crystal, symmetry, case, experimental value, functional, remark, result
monoclinic AlGa3P2Sb2, "C2, monoclinic", "phosphorus-site tellurium, 1 in every 8 substituted", -, r2SCAN+D3(BJ)+SOC, -, calculated largest energy gap near the Fermi level 1.018 eV; calculated energy separation between the highest filled and lowest empty states 0.000 eV
rhombohedral AuBa2ClO2, "R-3m, rhombohedral", "neutral gold vacancy, 42 atoms per supercell", -, B1WC, -, calculated largest energy gap near the Fermi level 3.087 eV; total spin magnetic moment of the cell 1 μ_B; highest spin magnetic moment among all atomic sites 0.092 μ_B
α-MoO3, Pnma, "Pd substituting for Mo, 12.5% Pd", "undoped MoO3 (orthorhombic layered, Pnma): band gap = 3.0 eV", r2SCAN meta-GGA, -, calculated largest energy gap near the Fermi level 0.319 eV; calculated energy separation between the highest filled and lowest empty states 0.319 eV
tin monoarsenide (SnAs), -, "arsenic-site aluminum in a sheet, 1 in every 18 substituted", -, HISS, -, calculated largest energy gap near the Fermi level 1.634 eV; calculated energy separation between the highest filled and lowest empty states 1.634 eV
2H-SnS2, P-3m1, "neutral H interstitial, 27-atom cell", "undoped SnS2 (P-3m1): band gap = 2.28 eV (single crystal, 300 K, indirect, XPS and IPES)", rev-vdW-DF2, -, calculated largest energy gap near the Fermi level 1.005 eV; calculated energy separation between the highest filled and lowest empty states 0.000 eV
cubic HfMg4O8Sn, "F-43m, cubic", "neutral interstitial lithium atom, 28 atoms per supercell", -, AM05, -, calculated largest energy gap near the Fermi level 2.500 eV; calculated energy separation between the highest filled and lowest empty states 0.000 eV
double perovskite La2NaO6Ru, -, "ruthenium-site rhenium, 1 in every 4 substituted", -, r2SCAN meta-GGA, not the ground state, calculated largest energy gap near the Fermi level 0.513 eV; calculated energy separation between the highest filled and lowest empty states 0.018 eV
rhombohedral MgSeTeZn, "R3m, rhombohedral", -, -, HSE06 hybrid DFT, -, calculated largest energy gap near the Fermi level 1.469 eV; calculated energy separation between the highest filled and lowest empty states 1.469 eV
monoclinic sodium ferrite (NaFeO2), "Pc, monoclinic", -, "NaFeO2 (β, Pna21): ordered moment = 4.2 μB (for Fe, 290 K)", HSE06 hybrid DFT, -, calculated largest energy gap near the Fermi level 4.641 eV; calculated energy separation between the highest filled and lowest empty states 4.641 eV; highest spin magnetic moment among all atomic sites 3.885 μ_B
orthorhombic distrontium stannate (Sr2SnO4), "Pbam, orthorhombic", "tin-site germanium, 1 in every 4 substituted", "undoped Sr2SnO4 (Cmce): optical gap = 4.6 eV (roughly, at an unstated temperature, by optical absorption)", GW (G0W0@PBEsol), -, calculated largest energy gap near the Fermi level 3.917 eV; calculated energy separation between the highest filled and lowest empty states 3.917 eV
Cu3V2O8, P21/c, "Ta substituting for V, 1 in 4", "undoped Cu3V2O8 (P-1): band gap = 2.18 eV (powder, diffuse reflectance)", HISS, not the ground state, calculated largest energy gap near the Fermi level 3.618 eV; calculated energy separation between the highest filled and lowest empty states 3.618 eV; total spin magnetic moment of the cell 6 μ_B; highest spin magnetic moment among all atomic sites 0.801 μ_B
In2Ga3P4As, Imm2, "neutral P interstitial, 30-atom cell", -, DFT (PBEsol), -, calculated largest energy gap near the Fermi level 0.226 eV; calculated energy separation between the highest filled and lowest empty states 0.000 eV